- NH6AsO4 (space group I-42d): AM05 lattice constant a 7.421 angstrom, c 8.653 angstrom [expt.: a = 7.699, c = 7.729 Å (tetragonal KDP type, 298 K)]
- Fe2P-type Pt2Ge (space group P-62m): BLYP lattice constant a 6.966 angstrom, c 3.673 angstrom [expt.: a = 6.68, c = 3.53 Å (Fe2P type)]
- C15 YFe2 (space group Fd-3m): vdW-DF-cx lattice constant a 7.149 angstrom [expt.: a = 7.357 Å (Laves phase, X-ray powder diffraction)]
- B1 table salt: AM05 lattice constant a 5.680 angstrom [expt.: a = 5.64 Å (298 K)]
- lutetium monosilicide (LuSi) (space group Cmcm): PBE lattice constant a 4.155 angstrom, lattice constant b 10.286 angstrom, c 3.761 angstrom [expt.: a = 4.15, c = 3.75 Å (on the paper's own axes)]
- D022 TaPd3 (space group I4/mmm): r²SCAN-L lattice constant a 3.923 angstrom, c 8.055 angstrom [expt.: a = 3.88, c = 7.978 Å (diffraction)]
- silver niobium oxide (AgNbO3) (space group Pbcm): r²SCANh lattice constant a 5.563 angstrom, lattice constant b 5.630 angstrom, c 15.545 angstrom [expt.: a = 5.547, b = 5.604, c = 15.642 Å (polycrystal, 295 K, on the paper's own axes)]
- Ta4AlC3 (space group P63/mmc): r²SCAN lattice constant a 3.124 angstrom, c 24.175 angstrom [expt.: a = 3.11, c = 24.1 Å (α, 413 MAX phase)]
- Heusler Ni2MnSn (space group Fm-3m): rev-vdW-DF2 lattice constant a 6.015 angstrom [expt.: a = 6.048 Å (L2_1 (Heusler))]
- D022 VPt3 (space group I4/mmm): optB88-vdW lattice constant a 3.892 angstrom, c 7.936 angstrom [expt.: a = 3.86 Å (TiAl3 type (DO22))]
- Fe3Al2Si4 (space group Cmcm): revTPSS lattice constant a 3.626 angstrom, lattice constant b 12.078 angstrom, c 9.948 angstrom [expt.: a = 3.669, b = 12.385, c = 10.147 Å (293 K, diffraction, on the paper's own axes)]
- FeSi-type osmium monosilicide: optB88-vdW lattice constant a 4.815 angstrom [expt.: a = 4.729 Å (cubic FeSi type, 300 K)]
- lanthanum tetraboride (LaB4) (space group P4/mbm): HSE06+D3 lattice constant a 7.216 angstrom, c 4.130 angstrom [expt.: a = 7.323, c = 4.181 Å (tetragonal)]
- beryllium hexaaluminate (BeAl6O10) (space group P21/c): revPBE+D3 lattice constant a 8.945 angstrom, lattice constant b 13.855 angstrom, c 9.575 angstrom, unit-cell angle β 90.03 °
- M'-YTaO4 (space group P2/c): revTPSS lattice constant a 5.130 angstrom, lattice constant b 5.455 angstrom, c 5.318 angstrom, unit-cell angle β 96.70 ° [expt.: a = 5.109, c = 5.296 Å (powder, synchrotron X-ray diffraction, on the paper's own axes)]
- Ir3Ge7-type trimolybdenum heptaantimonide: vdW-DF3-opt2 lattice constant a 9.619 angstrom [expt.: a = 9.568 Å (polycrystal, diffraction)]
- Mn3Al2Si3O12 (space group Ia-3d): RPBE lattice constant a 11.840 angstrom [expt.: a = 11.63 Å (body-centred cubic)]
- L12 YPt3 (space group Pm-3m): rVV10 lattice constant a 4.168 angstrom [expt.: a = 4.075 Å (ordered Cu3Au type)]
- thallium lead triiodide (TlPbI3) (space group Cmcm): optB86b-vdW lattice constant a 4.619 angstrom, lattice constant b 14.907 angstrom, c 11.851 angstrom [expt.: a = 4.622, b = 14.871, c = 11.814 Å (295 K, powder X-ray diffraction, on the paper's own axes)]
- B2 YAu (space group Pm-3m): SCAN lattice constant a 3.560 angstrom [expt.: a = 3.559 Å (diffraction)]
- zinc selenite (ZnSeO3) (space group Pbca): MS2 lattice constant a 6.253 angstrom, lattice constant b 11.878 angstrom, c 7.287 angstrom [expt.: a = 6.225, b = 11.976, c = 7.188 Å (diffraction, on the paper's own axes)]
- cubic Laves phase LaAl2 (space group Fd-3m): LAK lattice constant a 8.193 angstrom [expt.: a = 8.145 Å (C15 Cu2Mg type)]
- LiCu3TiS4 (space group P-43m): LAK lattice constant a 5.560 angstrom [expt.: a = 5.506 Å (single crystal, 293 K, single-crystal X-ray diffraction)]
- cubic sodium chlorate: r²SCAN0 lattice constant a 6.499 angstrom [expt.: a = 6.58 Å (G0_1 (NaClO3 type), diffraction)]
- Heusler Ni2ZrAl: optB86b-vdW lattice constant a 6.092 angstrom [expt.: a = 6.12 Å]
- monazite-type strontium chromate(VI): r²SCAN lattice constant a 6.728 angstrom, lattice constant b 7.387 angstrom, c 8.593 angstrom, unit-cell angle β 126.56 ° [expt.: a = 7.065, b = 7.376, c = 6.741 Å (monazite-type, P21/n setting, powder XRD, on the paper's own axes)]
- disodium metasilicate (Na2SiO3) (space group Cmc21): optB88-vdW lattice constant a 10.555 angstrom, lattice constant b 6.089 angstrom, c 4.830 angstrom [expt.: a = 10.43, b = 6.02, c = 4.81 Å (diffraction, on the paper's own axes)]
- Rb4Ge(P2S6)2 (space group C2/c): LAK lattice constant a 12.379 angstrom, lattice constant b 8.106 angstrom, c 23.746 angstrom, unit-cell angle β 100.25 °
- Pd2HfGa (space group Fm-3m): r²SCAN lattice constant a 6.370 angstrom
- La3Ni (space group Pnma): r²SCAN+D4 lattice constant a 7.035 angstrom, lattice constant b 10.166 angstrom, c 6.672 angstrom
- europium titanium oxide (EuTiO3) (space group Pm-3m): rev-vdW-DF2 lattice constant a 3.901 angstrom [expt.: a = 3.905 Å (diffraction)]
- jadarite (NaLiHSiB3O8): PBE lattice constant a 6.843 angstrom, lattice constant b 13.998 angstrom, c 7.806 angstrom, unit-cell angle β 124.45 °